DFT results

## MnFeNi6 (P4/mmm), -2% biaxial strain in the (001) plane
PBEsol results
near-Fermi-level density of states (DOS, window half-width ≈ 0.2 eV): 0.769 states/eV per atom
degree of spin polarisation around EF: -31.94 %
largest on-site spin moment: 3.154 μB
E(ε) − E(0): 8.199 meV per atom
average in-plane normal stress (+ tensile, − compressive): -6.403 GPa

## ZrTi3NbN5 (I4mm), +2.4% biaxial strain in the (001) plane
WC results
near-Fermi-level density of states (DOS, window half-width ≈ 0.2 eV): 0.438 states/eV per atom

## FePtNi6 (Fm-3m), +2% biaxial strain in the (111) plane
revPBE results
near-Fermi-level density of states (DOS, window half-width ≈ 0.2 eV): 1.185 states/eV per atom
degree of spin polarisation around EF: -71.93 %
largest on-site spin moment: 3.026 μB

## C2GeSi (C2/m)
PBE+D3 results
near-Fermi-level density of states (DOS, window half-width ≈ 0.2 eV): 0.154 states/eV per atom

## NbSnS4 (P-3m1)
rev-vdW-DF2 results
near-Fermi-level density of states (DOS, window half-width ≈ 0.2 eV): 0.381 states/eV per atom

## cubic perovskite SrNbO3 (Pm-3m), -1% biaxial strain in the (001) plane
LDA+SOC results
near-Fermi-level density of states (DOS, window half-width ≈ 0.2 eV): 0.243 states/eV per atom

## trigonal AgCu (P3m1), -1.5% biaxial strain in the (11-20) plane
PBEsol results
near-Fermi-level density of states (DOS, window half-width ≈ 0.2 eV): 0.285 states/eV per atom
Fermi-surface average of vF: 11.08 10⁵ m/s
average in-plane normal stress (+ tensile, − compressive): -2.567 GPa

## rhombohedral Al3Ni2 (R-3m), +2% uniaxial strain along [0001]
PW91 results
near-Fermi-level density of states (DOS, window half-width ≈ 0.2 eV): 0.653 states/eV per atom

## hexagonal iron germanide, +1.2% shear strain between [0001] and [1-100]
WC results
near-Fermi-level density of states (DOS, window half-width ≈ 0.2 eV): 0.752 states/eV per atom
degree of spin polarisation around EF: -55.70 %
largest on-site spin moment: 1.349 μB
observed: unstrained FeGe (hexagonal, P6/mmm): ordered moment 1.7 μB (for Fe, neutron diffraction)

## rhombohedral GaAlPSb (R3m), -2.25% biaxial strain in the (0001) plane, other dimensions held
PBEsol results
remark: doubtful
near-Fermi-level density of states (DOS, window half-width ≈ 0.2 eV): 0.035 states/eV per atom

## Pt2SSe3 (P3m1)
TPSS results
near-Fermi-level density of states (DOS, window half-width ≈ 0.2 eV): 0.196 states/eV per atom

## cubic Co (cobalt) (Fm-3m)
PW91 results
near-Fermi-level density of states (DOS, window half-width ≈ 0.2 eV): 1.184 states/eV per atom
Fermi-surface average of vF: 3.704 10⁵ m/s
degree of spin polarisation around EF: -73.87 %
largest on-site spin moment: 1.711 μB
observed: Co (cubic close-packed (fcc), nanocrystalline, Fm-3m): ordered moment 1.8 μB (film, 21.6 nm, for Co, 300 K, SQUID magnetometry)